Simulation summary

Compound & Symmetry & System & Functional & ΔH$_{f}$ [eV atom⁻¹] & experiment \\
\hline
Mg$_{4}$Al$_{3}$Os(HPO$_{4}$)$_{4}$(PO$_{4}$)$_{4}$·8H$_{2}$O & #1 & - & r2SCAN & -2.00 & - \\
Ag$_{5}$Hg$_{4}$P$_{8}$Cl$_{5}$ & #12 & - & r2SCAN+rVV10 & -0.38 & - \\
Ca$_{6}$Ir$_{2}$In & #71 & - & r2SCAN & -0.39 & - \\
In$_{4}$Se$_{5}$S & #1 & - & r2SCAN & -0.69 & - \\
Sc$_{4}$PtTe & #11 & - & r2SCAN & -0.95 & - \\
B1 baria & - & no spin & r2SCAN & -2.76 & BaO (Fm-3m): formation enthalpy = -553.5 kJ/mol \\
ZrSnO$_{4}$ & #65 & - & r2SCAN0 & -2.80 & - \\
SrPdF$_{4}$ & #140 & - & PBEsol & -2.56 & - \\
Hf$_{3}$Si & #86 & - & r2SCAN+rVV10 & -0.56 & - \\
Y$_{5}$TeSe$_{4}$ & #12 & - & r2SCAN+rVV10 & -1.93 & - \\
L12 scandium trialuminide & - & - & LDA & -0.50 & formation enthalpy = -174 kJ/mol (L12 ordered cubic, 300 K) \\
Li2SrGeS4 & I-42m & - & HSE06 & -1.37 & - \\
Cd$_{4}$BeTe$_{5}$ & #44 & - & r2SCAN+rVV10 & -0.48 & - \\
MgHgO$_{2}$ & #166 & - & r2SCAN & -1.69 & - \\
K$_{2}$CuP & #63 & - & r2SCAN & -0.44 & - \\
Ta$_{3}$Mo$_{4}$ & #139 & - & r2SCAN & -0.20 & - \\
KNaPrNbO5 & P4/nmm & - & r2SCAN & -2.91 & - \\
BaTaS$_{3}$ & #194 & - & r2SCAN+rVV10 & -1.78 & - \\
Be$_{4}$TeO$_{7}$ & #216 & - & HSE06 & -2.24 & - \\
MgZnSe$_{2}$ & #31 & - & r2SCAN & -1.15 & - \\
Ba8Zr7WO24 & Pm-3m & - & r2SCAN0 & -3.51 & - \\
Ni$_{3}$Pt$_{4}$ & #146 & - & r2SCAN & -0.08 & - \\
ZrGeTe$_{4}$ & #36 & - & r2SCAN+D4 & -0.60 & - \\
BaIn & #63 & - & r2SCAN & -0.58 & - \\